Computed values

compound  symmetry  observed  functional  remark  result
SmBiW2O9  Pnma  a = 32.38, b = 5.664, c = 3.996 Å (293 K, diffraction, on the paper's own axes)  revPBE+D3  -  cell length a 32.584 Å; cell length b 5.693 Å; cell length c 4.016 Å
Cs2Hg3I8  Cm  -  B3LYP  it relaxed far from the starting structure  cell length a 7.887 Å; cell length b 23.378 Å; cell length c 8.893 Å; β angle 110.68 °
Tl4PbTe3  I4/mcm  a = 8.841, c = 13.056 Å (tetragonal, X-ray diffraction)  r²SCAN  -  cell length a 8.957 Å; cell length c 13.320 Å
gallium(III) antimonide-I  -  a = 6.096 Å (zincblende, 298 K)  revPBE  -  cell length a 6.264 Å
KY(TeO3)2  Pnma  a = 13.563, b = 5.991, c = 8.56 Å (298 K, diffraction, on the paper's own axes)  rVV10  -  cell length a 13.540 Å; cell length b 6.095 Å; cell length c 8.484 Å
alpha-tungsten(VI) chloride  -  a = 6.088, c = 16.68 Å (α)  r²SCAN  -  cell length a 6.273 Å; cell length c 17.192 Å
Tl2Te3  Cc  -  LAK  -  cell length a 12.531 Å; cell length b 7.277 Å; cell length c 10.900 Å; β angle 122.75 °
Ba3GeS5  Pnma  a = 12.053, b = 9.55, c = 8.598 Å (296 K, diffraction, on the paper's own axes)  revTPSS  -  cell length a 12.027 Å; cell length b 9.610 Å; cell length c 8.600 Å
Ti2GeC MAX phase  -  a = 3.07, c = 12.93 Å (MAX phase)  LDA  -  cell length a 3.029 Å; cell length c 12.766 Å
α-tungsten monoboride  -  a = 3.115, c = 16.93 Å (α, MoB type)  MS2  -  cell length a 3.118 Å; cell length c 16.829 Å
Th3P4-type La3S4  -  a = 8.73 Å (diffraction)  rev-vdW-DF2  -  cell length a 8.688 Å
Heusler Cu2NiSn  -  a = 5.964 Å (diffraction)  HSEsol  -  cell length a 5.961 Å
KVO3 (potassium vanadium trioxide)  Pbcm  a = 5.176, b = 10.794, c = 5.68 Å (diffraction, on the paper's own axes)  HSEsol  -  cell length a 5.174 Å; cell length b 10.595 Å; cell length c 5.624 Å
Fe3Al2Si4  Cmcm  a = 3.669, b = 12.385, c = 10.147 Å (293 K, diffraction, on the paper's own axes)  AM05  -  cell length a 3.624 Å; cell length b 12.090 Å; cell length c 9.955 Å
ICl (iodine(I) chloride)  P2_1/c  -  PBE+D3  -  cell length a 11.875 Å; cell length b 4.357 Å; cell length c 11.788 Å; β angle 116.10 °
CrF3 (chromic fluoride)  R-3c  a = 4.98, c = 13.22 Å (trigonal)  r2SCAN+rVV10  -  cell length a 4.853 Å; cell length c 13.271 Å
KBO2  R-3c  a = 12.77, c = 7.35 Å  r²SCAN  -  cell length a 12.768 Å; cell length c 7.253 Å
Pb5Ge3O11  P3  a = 10.229, c = 10.663 Å (298 K, diffraction)  revPBE  -  cell length a 10.620 Å; cell length c 11.152 Å
RbOs2O6  Fd-3m  a = 10.108 Å (2 K, diffraction)  r²SCAN  -  cell length a 10.120 Å
YNiAl  P-62m  a = 7.039 Å (single crystal, single-crystal X-ray diffraction)  vdW-DF3-opt2  -  cell length a 6.909 Å; cell length c 3.894 Å
marcasite-type ruthenium diarsenide  Pnnm  a = 5.428, b = 6.183, c = 2.969 Å (diffraction, on the paper's own axes)  AM05  -  cell length a 5.421 Å; cell length b 6.157 Å; cell length c 2.957 Å
InF3  R-3c  a = 5.419, c = 14.43 Å (VF3 type)  r2SCANh  -  cell length a 5.331 Å; cell length c 14.530 Å
half-Heusler LuPtBi  -  a = 6.586 Å (295 K, powder X-ray diffraction refinement)  rVV10  -  cell length a 6.738 Å
CsSbSe2  P21/c  -  PBE+D3  -  cell length a 7.614 Å; cell length b 10.114 Å; cell length c 7.482 Å; β angle 102.59 °
α-germanium(II) selenide  Pnma  a = 10.818, b = 3.833, c = 4.388 Å (powder XRD, on the paper's own axes)  SCAN  -  cell length a 11.075 Å; cell length b 3.801 Å; cell length c 4.615 Å
CdIn2S4  Fd-3m  a = 10.86 Å (spinel)  RPBE  -  cell length a 11.139 Å
KTiO(AsO4)  Pna21  a = 13.13, b = 6.581, c = 10.781 Å (diffraction, on the paper's own axes)  PBE0  -  cell length a 13.161 Å; cell length b 6.591 Å; cell length c 10.782 Å
vacancy-ordered double perovskite dicesium tin hexaiodide  -  a = 11.653 Å (powder, diffraction)  B3LYP  -  cell length a 12.342 Å
Li2In2GeS6  Cc  a = 12.165, b = 7.084, c = 12.131 Å (single crystal, 296 K, single-crystal diffraction, on the paper's own axes)  AM05  -  cell length a 12.247 Å; cell length b 7.191 Å; cell length c 12.201 Å; β angle 109.96 °
BaV6O11  P6_3/mmc  -  RPBE  -  cell length a 5.877 Å; cell length c 13.477 Å
LiV3O8 (lithium trivanadate)  P2_1/m  -  rVV10  -  cell length a 6.654 Å; cell length b 3.581 Å; cell length c 11.845 Å; β angle 104.16 °
NbPt3  P21/m  b = 5.537 Å (on the paper's own axes)  LDA  -  cell length a 4.843 Å; cell length b 5.505 Å; cell length c 9.229 Å; β angle 100.71 °